PBE predicts that Hf3Ti5Si8 [Pm] (+0.5% biaxial strain in the (001) plane) has a volume of 16 Å³ per atom.

PBEsol gives Zr4WC5 [R-3m] a volume of 12 Å³ per atom.

r2SCAN predicts that Ta₃Nb₂C₅ [C2/m] (-1% axial strain in the [010] direction) has a volume of 11 Å³ per atom.

PBE gives Sn2GeSiO8 [Cmmm] a volume of 11 Å³ per atom.

AM05 predicts that MnFeAl2Sn2 [P-4m2] (-2.4% biaxial strain in the (001) plane) has a volume of 16 Å³ per atom.

PBEsol gives cobalt disilicide [P4/mmm] a volume of 12 Å³ per atom. In the lab, CoSi2 (Fm-3m) shows a volume of 12.87 Å³/atom (diffraction).

PBEsol gives BST 50/50 [Cm] (-1% axial strain in the [100] direction) a volume of 12 Å³ per atom.

PET-OMat-S (machine-learned potential) predicts that Sc₂Mn₂N₃Cl₃ [P6̄m2] has a volume of 16 Å³ per atom.

PET-OMAD-S (machine-learned potential) gives Zn₂AgBiO₄ [Pmc2₁] ((001)-plane biaxial strain: +3%) a volume of 14 Å³ per atom.

SevenNet-l3i5 (machine-learned potential) gives Ba₂ZrNbO₆ [P4/mmm] a volume of 15 Å³ per atom.

r2SCAN gives Ba₂ScSbO₆ [P4/mmm] (P4/mmm site ordering, fraction of unlike pairs = 33%) a volume of 14 Å³ per atom.

optB88-vdW predicts that CdSn2CuO4 [P4mm] (at 1 GPa) has a volume of 16 Å³ per atom.

PBE+D3(BJ) predicts that Mg₆SeSTe₄ [C222] has a volume of 30 Å³ per atom.

MACE-MPA-0 (machine-learned potential) predicts that lanthanum sesquioxide [P6/mmm] ((0001)-plane biaxial strain: +2%) has a volume of 24 Å³ per atom. As measured, unstrained La2O3 (Ia-3) has a volume of 18.62 Å³/atom (diffraction).

PBEsol gives orthorhombic dicalcium germanide ((001)-plane biaxial strain: -1%) a volume of 27 Å³ per atom. Measurements on unstrained Ca2Ge (P63mc) find a volume of 31.39 Å³/atom (diffraction).

PBE predicts that strontium magnesium tetrafluoride [R3̄m] has a volume of 14 Å³ per atom. Experiment gives SrMgF4 (P21) a volume of 13.31 Å³/atom (298 K, diffraction).

LDA predicts that CaMgF₄ [P4/mmm] has a volume of 11 Å³ per atom.

PBE gives stannite copper zinc tin selenide a volume of 24 Å³ per atom. Experimentally, it has a volume of 22.93 Å³/atom (diffraction).

PBE+D3(BJ) gives Zn₂SeTe [Cm] a volume of 26 Å³ per atom.

r2SCAN gives PTaO₄ [Cmmm] (remark: doubtful: it relaxed to a cell whose proportions differ from the given one's by over 8%) a volume of 10 Å³ per atom.

PET-MAD-S 1.6 (machine-learned potential) predicts that In₃PAsSb [Cm] ((001)-plane biaxial strain: +1.5%) has a volume of 30 Å³ per atom.

PET-MAD-S 1.6 (machine-learned potential) predicts that CdSiN₂ [R3m] has a volume of 12 Å³ per atom.

PBE predicts that AuCuGe₂ [P3̄m1] has a volume of 18 Å³ per atom.

PBE+D3(BJ) predicts that Ru2ClBr5 [Amm2] (-0.5% uniaxial strain along [100]) has a volume of 25 Å³ per atom.